Calculated properties

When AsTeS [P-1] is calculated with optB86b-vdW, the ρ is 4.80 g/cc and the DOS at EF is 0.246 per eV per atom.
When rhombohedral GaMoO3 [R-3] is calculated with HSE06, the calculated lowest direct bandgap is 3.41 eV and the ρ is 6.76 g/cc.
When monoclinic HfTcO4 [P2/c] is calculated with r2SCAN, the total magnetic moment per atom is 0.00 μ_B/atom.
We ran r2SCAN+rVV10 on hexagonal HgO [P3121] and found that its calculated lowest direct bandgap is 1.72 eV.
When orthorhombic cadmium(II) telluride (001) [Pbca] is calculated with r2SCAN+rVV10, the E_vac − E_VBM is 5.76 eV. In the lab, CdTe (F-43m) shows an ionisation energy of 5.8 eV.
We ran rev-vdW-DF2 on Hf3Te7 [P-3] and found that its formation energy is -0.65 eV/atom.
When ZnInPTe [Pmn21] is calculated with r2SCAN+rVV10, the ρ is 5.27 g/cc, the ΔE vs. competing phases is 1 meV atom⁻¹ and the crystal binding energy relative to isolated atoms is 3.04 eV/atom.
We ran r2SCAN on tetragonal MnRhIr [P4/mmm] and found that its calculated electronic band gap is 0.00 eV.
We ran r2SCAN on monoclinic Ni2ZrS4 [Cm] and found that its total magnetic moment per atom is 0.00 μ_B/atom.
We ran r2SCAN on triclinic CaAl2TaS6 [P1] and found that its formation energy is -1.45 eV/atom.
We ran r2SCAN on monoclinic potassium monoferrite [Cc] and found that its formation energy is -1.75 eV/atom. As measured, KFeO2 (Pbca) has a formation enthalpy of -691 kJ/mol (298 K, thermochemical tables).
When hexagonal Ti7B3 [P63/mcm] is calculated with r2SCAN, the ρ is 4.67 g/cc, the ΔE vs. competing phases is 272 meV atom⁻¹, the crystal binding energy relative to isolated atoms is 5.40 eV/atom and the DOS at EF is 0.59 per eV per atom.
When monoclinic EuPtTiTe5 [P21/m] is calculated with r2SCAN, the ρ is 7.31 g/cc, the ΔE vs. competing phases is 120 meV atom⁻¹, the crystal binding energy relative to isolated atoms is 3.83 eV/atom and the DOS at EF is 0.48 per eV per atom.
We ran r2SCAN on LaYMo2N6 [P42/mnm] and found that its calculated electronic band gap is 0.00 eV.
We ran r2SCAN+rVV10 on monoclinic FeSnSe3 [P21/m] and found that its total magnetic moment per atom is 0.00 μ_B/atom.
We ran r2SCAN on trigonal TiInC [P3m1] and found that its formation energy is -0.18 eV/atom.
We ran r2SCAN on monoclinic Ca2MnRuO6 (112) [P21/c] and found that its surface energy is 1.32 J m⁻².
We ran PBEsol+DMFT at 600 K on orthorhombic dititanium trioxide [Immm] (double counting: following, bands: pbesol, kelvin: 600) and found that its magnetic-ion share of the DMFT DOS at the gap edge where that share is smaller (0 if gapless or if a wide band sets the gap) is 0.00 %.
When monoclinic In2Ge3Sb2 [Pm] is calculated with r2SCAN+rVV10, the total magnetic moment per atom is 0.00 μ_B/atom.
We ran r2SCAN+U+rVV10 on InCrBr7 [P-1] and found that its atomic volume is 29.0 Å3/atom.
We ran r2SCAN on hexagonal Hf2Zr2Mo3Mn5 [P-6m2] and found that its shear modulus is 70 GPa and its elastic modulus (E) is 175 GPa.
When alpha-P3N5 [C2/c] is calculated with r2SCAN, the total magnetic moment per atom is 0.00 μ_B/atom.
When tetragonal Mn8Al4B8PoO24S [P-42m] is calculated with r2SCAN+U, the shear modulus is 56 GPa and the elastic modulus (E) is 147 GPa.
When rhombohedral yttrium orthoscandate [R-3] is calculated with r2SCAN, the atomic volume is 13.0 Å3/atom.